Simulation summary

Ga2BAlN3P (Pm); PBEsol; hole conductivity effective mass (directional harmonic mean): 0.434 m₀; shear modulus (VRH average): 105.3 GPa; VRH Young's modulus: 263.6 GPa; Hill-averaged Poisson ratio: 0.252; longitudinal wave velocity of the polycrystalline aggregate: 8.355 km s⁻¹
AuCuRb2S2 (#12); SOGGA11 (remark: without LO-TO splitting); highest optical phonon frequency at Γ: 368 cm^-1
AuBaSi3 (#107); HSE06; near-Fermi-level density of states (DOS, window half-width ≈ 0.2 eV): 0.189 states/eV per atom
C2InKO6 (#148), (0001) biaxial strain, ε = -0.8%; GW (G0W0@HSE06); computed VBM–CBM gap: 7.06 eV
GaLaPt2Ti (#119); r2SCAN; E_form: -1.05 eV atom⁻¹
C4HfSiTi2 (#156); PBEsol on HSE06 bands+SOC; orientation-averaged electron mobility at 300 K: 152.0 cm²/(V s); μ_e,ab (300 K): 152.5 cm²/(V s); electron mobility μ_e in the c direction at 300 K: 150.8 cm²/(V s); p-type carrier mobility at 300 K (orientational average): 39.65 cm²/(V s); mobility of holes parallel to the basal plane at T = 300 K: 29.06 cm²/(V s); hole drift mobility μ_p (∥ c, T = 300 K): 60.82 cm²/(V s)
Al3RhS6 (#148), uniaxially strained by +1.6% along [0001]; PBEsol; computed VBM–CBM gap: 0.99 eV
ordered Ca2NCl0.5I0.5 (#166); PET-OMat-S (machine-learned potential) (remark: without LO-TO splitting); highest optical phonon frequency at Γ: 469 cm^-1
wurtzite CSi, uniaxially strained by +0.5% along [11-20]; r2SCAN (remark: without LO-TO splitting); highest optical phonon frequency at Γ: 846 cm^-1; vs experimental value: unstrained CSi (3-layer polytype, F-43m): highest zone-centre phonon 795 cm⁻¹ (Raman)
zinc-blende BeS (#216), uniaxially strained by +2% along [001]; M06-SX; computed direct gap E_g,dir: 7.109 eV; ΔE vs. the undeformed cell: 2.214 meV atom⁻¹; uniaxial stress (tension positive): 2.639 GPa
CdHg2ZnTe4 (P3m1); HSE06; E_form: -0.43 eV atom⁻¹
SV (#187); PBEsol; elastic modulus C33: 446.7 GPa; elastic modulus C44: 146.9 GPa; highest zone-center phonon frequency of the computed cell: 422.1 cm^-1; Hill-averaged Poisson ratio: 0.214; longitudinal wave velocity of the polycrystalline aggregate: 8.207 km s⁻¹; polycrystalline transverse sound velocity: 4.953 km s⁻¹
A15 Nb3Ge (Pm-3n), -1.5% uniaxial strain along [110]; HSE06; computed VBM–CBM gap: 0.00 eV; vs experimental value: unstrained Nb3Ge (Pm-3n): band gap 0 eV (a metal, no gap)
BGaNP (#26); HSE06; computed direct gap E_g,dir: 1.505 eV
AlP (#136), uniaxially strained by +1.5% along [001]; GW (G0W0@r²SCAN); computed direct gap E_g,dir: 2.650 eV; vs experimental value: unstrained AlP (zincblende, F-43m): smallest direct gap 3.62 eV (298 K)
Ag3AsS4 (I-42m); HSE06 (remark: doubtful); hole conductivity effective mass (directional harmonic mean): 0.911 m₀
AlLiO4Zn2 (#121); EV93; CBM effective mass: 0.36 m₀
SnHfO3 (R3m), -3% biaxial strain in the (0001) plane; PBEsol; wavenumber of the lowest-lying optical phonon at the Brillouin zone centre (negative if imaginary): 129.5 cm^-1; one-third of the trace of the high-frequency dielectric tensor: 5.918; isotropically averaged refractive index n(λ → ∞): 2.433; refractive index difference n_e − n_o: -0.061
PdPt5 (#12); r2SCAN; Pd-site bond length averaged over the 12 nearest neighbours: 2.780 Å
LaIrSiN (P4/nmm); PBEsol; near-Fermi-level density of states (DOS, window half-width ≈ 0.2 eV): 0.333 states/eV per atom; shear modulus (VRH average): 90.51 GPa; VRH Young's modulus: 231.6 GPa; elastic modulus C11: 265.9 GPa; elastic modulus C12: 120.0 GPa; elastic modulus C13: 115.2 GPa
AgFO4SZn (#15); CAM-B3LYP; computed VBM–CBM gap: 7.79 eV
CoF6Rb (#166); PBEsol; elastic modulus C13: 6.85 GPa; elastic modulus C33: 35.12 GPa; elastic modulus C44: 3.27 GPa; Hill-averaged Poisson ratio: 0.328; longitudinal wave velocity of the polycrystalline aggregate: 2.603 km s⁻¹; polycrystalline transverse sound velocity: 1.317 km s⁻¹
La3As2Sb (P-3m1); optB88-vdW (remark: without LO-TO splitting); highest optical phonon frequency at Γ: 176 cm^-1
O2SSeSnSr2 (#8); SCAN0; computed direct gap E_g,dir: 4.121 eV
ordered In0.5Al0.5P (#25); LDA; volume per atom: 22.2 Å3/atom
ramsdellite-type O2Ti; HSE06; longest Ti bond length in the first coordination shell: 2.065 Å
N4Ru3W (#25); r2SCAN; E_form: 0.28 eV atom⁻¹
CaHfPt2Sn (#119); HSE06; computed VBM–CBM gap: 0.00 eV
AgBiBr3Cl3Fr2 (#42); GAM; hole conductivity effective mass (directional harmonic mean): 0.449 m₀
F4Na2OSTe (#8); HSE06; CBM effective mass: 0.86 m₀
ordered Mg1.5Zn0.5Au (#65); PBEsol; bulk modulus: 79 GPa
Ga3Se2Te (#8), (001) biaxial strain, ε = -1%; PET-OMAD-S+D3(BJ) (machine-learned potential) (remark: without LO-TO splitting); highest optical phonon frequency at Γ: 302 cm^-1